- cubic K2SiH6 (space group Fm-3m): PBEsol (remark: without LO-TO splitting) highest-frequency Γ mode without LO–TO splitting 1749 cm-1 [experiment: highest zone-centre phonon 1739 cm⁻¹ (powder, Raman)]
- Be8SeO7 (space group P3m1): PBEsol average volume per atom 8.0 Å³ per atom